DFT results

formula & symmetry & case & lab value & method & remark & formation energy [eV atom⁻¹] \\
\hline
NiPt$_{5}$Ge$_{3}$ & No. 38 & - & - & DFT-PBEsol & - & -0.39 \\
SnGeSi$_{4}$ & No. 164 & - & - & DFT-r2SCAN & - & 0.10 \\
TiNb$_{3}$N$_{3}$ & No. 71 & - & - & DFT-HSE06 & doubtful: it includes the strain energy of another functional's geometry & -1.21 \\
Ba2ZnAg3Sn4 & P-4m2 & - & - & DFT-PBEsol & - & -0.44 \\
Cr$_{3}$WTa$_{4}$N$_{4}$ & No. 38 & - & - & MACE-MPA-0 (machine-learned potential) & - & -0.78 \\
PdMnP & No. 189 & - & - & DFT-PBEsol & not the ground state & -0.39 \\
2H-tantalum disulfide & - & - & formation enthalpy -354 kJ/mol, or -1.223 eV/atom (powder, Kubaschewski's thermochemical tables) & MACE-MPA-0 (machine-learned potential) & doubtful: it includes the strain energy of another functional's geometry & -1.05 \\
Na$_{3}$Sr$_{3}$Sb$_{2}$Bi & No. 189 & - & - & optB88-vdW & - & -0.95 \\
GaIn$_{7}$P$_{2}$As$_{6}$ & No. 25 & - & - & DFT (LDA) & doubtful: it includes the strain energy of another functional's geometry & -0.21 \\
Mg$_{7}$CdS$_{6}$Se$_{2}$ & No. 156 & - & - & DFT-PBEsol & - & -1.26 \\
Cu$_{8}$SF$_{6}$ & No. 148 & - & - & SCAN & doubtful: it includes the strain energy of another functional's geometry & -0.98 \\
OsRuFe2P4 & Pm & - & - & DFT (LDA) & doubtful: it includes the strain energy of another functional's geometry & -0.61 \\
PbCoS2 & P4/nmm & spins ferromagnetic & - & DFT-PBEsol & - & -0.38 \\
Sn$_{2}$WSe$_{6}$ & No. 187 & - & - & SevenNet-l3i5 (machine-learned potential) & doubtful: it includes the strain energy of another functional's geometry & -0.20 \\
TiSc$_{3}$N$_{4}$ & No. 13 & - & - & DFT-r2SCAN & - & -2.16 \\
ordered PtS$_{0.5}$Se$_{0.5}$ & No. 115 & - & - & DFT-PBEsol & - & -0.34 \\
HgAg$_{2}$Yb$_{3}$Ge$_{3}$ & No. 8 & - & - & MS-PBEl & doubtful: it includes the strain energy of another functional's geometry & -0.59 \\
V$_{5}$Se$_{4}$ & No. 87 & - & - & DFT-PBEsol & - & -0.72 \\
In2Sn2O5 & P-3m1 & - & - & rev-vdW-DF2 & - & -1.29 \\
Rh$_{8}$Nb & No. 139 & - & - & DFT-PBEsol & - & -0.22 \\
Sn$_{3}$La$_{6}$O$_{2}$ & No. 139 & - & - & DFT-HSE06 & doubtful: it includes the strain energy of another functional's geometry & -1.67 \\
Fe$_{16}$RuCo & No. 12 & - & - & DFT-r2SCAN & doubtful: it includes the strain energy of another functional's geometry & 0.71 \\
Al$_{2}$HfZr$_{3}$C$_{2}$ & No. 164 & - & - & DFT-PBEsol & - & -0.72 \\
Pt$_{3}$Mo & No. 139 & - & - & AM05 & doubtful: it includes the strain energy of another functional's geometry & -0.29 \\